First-principles data

r²SCAN+rVV10 gives Ba1 Sn19 Sr3 Zn4 in R3c an average volume per atom of 32 A^3/atom.
r2SCAN gives Ca2 Cu1 N2 Ni1 in P4$_{2}$/mnm an average volume per atom of 15 A^3/atom.
HSE06 gives LaMgIO6 in P312 an average volume per atom of 13 A^3/atom.
In the lab, Ir1 Te2 (C2) shows a volume of 23.77 Å³/atom (100 K, diffraction). vdW-DF-cx gives Ir1 Te2 in P2/m an average volume per atom of 24 A^3/atom.
r2SCAN gives B6 Se1 Zr4 in P$\bar{6}$m2 an average volume per atom of 12 A^3/atom.
HSE06 predicts that Cu2 In2 S3 Te1 in C2 has an average volume per atom of 24 A^3/atom.
r2SCAN gives La4 O13 Pb1 Si3 in P6$_{3}$ an average volume per atom of 14 A^3/atom.
r²SCAN+rVV10 predicts that Li7MgCu4Ge3Si in R3m has an average volume per atom of 13 A^3/atom.
r2SCAN predicts that N7 Zr6 in R$\bar{3}$ has an average volume per atom of 13 A^3/atom.
r2SCAN gives Al2 Te3 in Cmc2$_{1}$ an average volume per atom of 32 A^3/atom.
In the lab, Al5 C3 N1 (P63mc) shows a volume of 11.22 Å³/atom (diffraction). HSE06 gives Al5 C3 N1 in P6$_{3}$/mmc an average volume per atom of 11 A^3/atom.
r2SCAN predicts that Al1 B4 Mg2 O1 in R$\bar{3}$m has an average volume per atom of 9 A^3/atom.
r2SCAN predicts that C2 Ge1 Ti3 in P6$_{3}$/mmc has an average volume per atom of 12 A^3/atom.
HSE06 gives Ru4 Se1 Te7 in R3 an average volume per atom of 21 A^3/atom.
r2SCAN predicts that B2 C2 Mg1 in Cmce has an average volume per atom of 10 A^3/atom.
r²SCAN+U gives Li3LaF6 in P21/m an average volume per atom of 11 A^3/atom.
r2SCAN gives BaMg2Cd4 in Pnma an average volume per atom of 26 A^3/atom.
r²SCAN+rVV10 gives Sn1 Te3 in P4/mmm an average volume per atom of 32 A^3/atom.
r²SCANh predicts that Zn10Si9As16Te4 in I-4 has an average volume per atom of 23 A^3/atom.
r2SCAN gives As1 Li1 O5 Pt1 in P$\bar{1}$ an average volume per atom of 11 A^3/atom.
r2SCAN predicts that Au4 Ga3 In1 O8 in P6$_{3}$/mmc has an average volume per atom of 13 A^3/atom.
r2SCAN predicts that O6 Rb1 Te2 in Fd$\bar{3}$m has an average volume per atom of 16 A^3/atom.
r²SCAN+rVV10 gives Ag4 Al3 As8 In1 K8 in Pccm an average volume per atom of 25 A^3/atom.
HSE06 predicts that Cu1 Ge1 N4 P1 Zn1 in I$\bar{4}$ has an average volume per atom of 10 A^3/atom.
r2SCAN predicts that Ga1 Mn4 S5 in I4/m has an average volume per atom of 17 A^3/atom.
r2SCAN predicts that Mg3N2 in R-3c has an average volume per atom of 12 A^3/atom.
r²SCAN+U gives Cu2 O4 Ti1 in I4$_{1}$/amd an average volume per atom of 11 A^3/atom.
r²SCAN+rVV10 predicts that Au2 Pd1 Se6 Si2 in Pbam has an average volume per atom of 25 A^3/atom.
r2SCAN predicts that CrTiO3 in R-3 has an average volume per atom of 10 A^3/atom.
r²SCAN+U predicts that Al2 Ge1 Mn1 O6 in R3 has an average volume per atom of 9 A^3/atom.
When Bi2 Ge1 O5 (Cmc21) is measured, the volume is 14.46 Å³/atom (diffraction). PBEsol gives Bi2 Ge1 O5 in Cmc2$_{1}$ an average volume per atom of 14 A^3/atom.
In experiments on Li1 Mg4 O12 V3 (I-42d), the volume is 11.17 Å³/atom (diffraction). HSE06 gives Li1 Mg4 O12 V3 in I$\bar{4}$2d an average volume per atom of 11 A^3/atom.